Calculated properties

DFT-HSE06 predicts that TaNb2Pt3 in P4/mmm, No. 123 has a computed electronic band gap of 0.00 eV.

DFT-HSE06 predicts that Zr4CuAg in P4/mmm, No. 123 has a volume of 20.5 Å³ per atom.

DFT (LDA) predicts that Cu2HgGeTe2SSe in Cm, No. 8 (remark: doubtful: it includes the strain energy of another functional's geometry) has a formation energy of -0.16 eV/atom.

DFT-HSE06 gives ZrScRu2Co4C2 in I4/mmm a volume of 12.0 Å³ per atom.

optPBE-vdW gives GaAlAs2 in P3m1 a computed electronic band gap of 0.52 eV.

DFT-r2SCAN predicts that SrNiRuGe2 in I-4m2 (-1.5% biaxial strain in the (001) plane) has a volume of 18.4 Å³ per atom.

HSE03 gives ScInO2 in P63/mmc (remark: without LO-TO splitting) a highest optical phonon frequency at Γ of 595 cm^-1.

MACE-MPA-0 (machine-learned potential) gives RuLiZn2 in P4/mmm, No. 123 a softest optical mode frequency at q = 0 (negative if unstable) of 103.0 cm^-1.

DFT-r2SCAN gives V3Zn6Al2Ga in C2/m, No. 12 (-0.75% biaxial strain in the (001) plane) a mean density of states in a window of roughly ±0.4 eV centred on EF of 0.327 states/eV per atom, an elastic strain energy of 1.404 meV per atom and an average in-plane stress (tensile positive) of -2.282 GPa.

DFT-PBEsol predicts that MgPb2Br5Cl in Cm, No. 8 has a polycrystalline transverse sound velocity of 1.269 km s⁻¹ and a Debye temperature from elastic wave velocities of 135.1 K.

vdW-DF-cx predicts that CdZnGeS4 in I-4, No. 82 has a computed electronic band gap of 1.78 eV.

DFT-PBEsol predicts that hexagonal InGaO3 in P63/mmc has a lattice constant a of 3.329 Å, a c-axis length of 12.06 Å, a density of 6.672 g/cc and a ⟨dNN⟩ of 1.992 Å. When it is measured, a = 3.31, c = 12.039 Å (database record of J. Inorg. Nucl. Chem. 30).

EAM (force field) predicts that CoNi3Ag2 in P2/m, No. 10 (remark: without LO-TO splitting) has a highest optical phonon frequency at Γ of 270 cm^-1.

DFT-HSE06 gives RbO4Cl in I-42m, No. 121 a computed Eg (direct) of 7.682 eV.

r2SCAN-L gives ScRhCu2 in I4/mmm a volume of 14.2 Å³ per atom.

DFT-r2SCAN gives B2 CoGa in Pm-3m a density of 9.287 g/cc, a ⟨dNN⟩ of 2.463 Å, a lattice constant a of 2.844 Å and an average of the 8 shortest interatomic distances from the Co site of 2.463 Å. When it is measured, a = 2.87 Å (CsCl (B2) type).